DFT results

Calculations on monoclinic TaNS (P2_1/c) with DFT-PBEsol yield a theoretical band gap E_g of 0.0 eV. In experiments on Cu (Fm-3m), the volume is 11.49 Å³/atom (180 K, diffraction). Calculations on fcc Cu with DFT (LDA) yield a volume per atom of 11 Å3/atom. Calculations on a two-dimensional crystal of ReSnS4 with rSCAN yield a mean density of states in a window of roughly ±0.2 eV centred on E_F of 0.150 states/eV per atom. Calculations on a two-dimensional crystal of FeRuBr6 (in-plane ε_xx = ε_yy = -0.8%) with DFT-PBE yield a mean density of states in a window of roughly ±0.2 eV centred on E_F of 1.165 states/eV per atom, a spin polarisation near the Fermi level of -0.99 % and a maximum site-projected spin moment of 3.510 μB. Calculations on orthorhombic In2Sn2Au (C222) with DFT-r2SCAN yield a mean density of states in a window of roughly ±0.2 eV centred on E_F of 0.354 states/eV per atom. Calculations on CoAuSn4 (C2/m) with DFT (LDA) yield a mean density of states in a window of roughly ±0.2 eV centred on E_F of 0.636 states/eV per atom, a spin polarisation near the Fermi level of -6.71 % and a maximum site-projected spin moment of 0.450 μB. With HSE06@PBE, we obtain for cubic LaBaAgTeO6 (F-43m) a theoretical band gap E_g of 2.3 eV. With PBE+D3(BJ), we obtain for In2SeS (P3m1) (at 4.5 GPa) a harmonic average of the effective mass of holes over crystal directions of 0.308 mₑ. With PET-MAD-S 1.6 (machine-learned potential), we obtain for monoclinic AlGaTe3 (C2/m) (remark: without LO-TO splitting) a highest-frequency Γ mode without LO–TO splitting of 279 cm-1. With DFT-r2SCAN, we obtain for CsSr2AsCl2 (P-6m2) (+2.25% shear strain between [0001] and [1-100]) a theoretical band gap E_g of 0.8 eV. Calculations on gaspéite (NiCO3) (+0.5% isotropic strain within the (0001) plane) with mBJ yield a net magnetization of 0.0 μB/atom. With DFT-PBEsol, we obtain for tetragonal TiHf5N6 (P4/mmm) a length of lattice vector a of 3.147 Å, a unit-cell edge length c of 13.39 Å, a ρ of 12.83 g/cm^3 and an avg. NN distance r_NN of 2.194 Å. Calculations on monoclinic AlGaCu2O4 (P2/m) with PBE+U yield a volume per atom of 11 Å3/atom. With HSE06@PBE, we obtain for tetragonal MgKCsSe2 (P-4m2) a theoretical band gap E_g of 2.5 eV. Calculations on CsCl-type ZnAg (under uniaxial strain of -1% in the [111] direction) with PET-OMat-S (machine-learned potential) yield a strain-induced change in total energy of 0.697 meV atom⁻¹ and a tension-positive uniaxial stress of -1.411 GPa. With MACE-MPA-0 (machine-learned potential), we obtain for 4H-Ag (P63/mmc) (+1.5% uniaxial strain along [1-100]) a strain-induced change in total energy of 0.911 meV atom⁻¹ and a tension-positive uniaxial stress of 1.068 GPa. With vdW-DF-cx, we obtain for rhombohedral Ge3Si3N8 (R3) (remark: doubtful) a harmonic average of the effective mass of holes over crystal directions of 1.488 mₑ. With DFT-PBE, we obtain for orthorhombic Zr2PbBaO6 (Amm2) a conduction-band effective mass of 0.66 mₑ. With MS2, we obtain for orthorhombic CrW2O9 (Cmmm) a theoretical band gap E_g of 0.0 eV. Calculations on SnGe (F-43m) (at 4 GPa) with DFT-PBEsol yield a theoretical band gap E_g of 0.0 eV. With GLLB-SC, we obtain for triclinic W2Li2O7 (P-1) a conduction-band effective mass of 3.94 mₑ. With SevenNet-0 (machine-learned potential), we obtain for forsterite (Mg2SiO4) (Pnma) (under uniaxial strain of -0.8% in the [100] direction) a strain-induced change in total energy of 0.314 meV atom⁻¹ and a tension-positive uniaxial stress of -1.179 GPa. Calculations on a two-dimensional crystal of As2Se3 (fixed As2S3 cell) with HSE06@PBE yield a theoretical band gap E_g of 1.8 eV. Calculations on monoclinic Sn4Ni3Pd (Pm) with DFT-r2SCAN yield a mean density of states in a window of roughly ±0.2 eV centred on E_F of 0.269 states/eV per atom.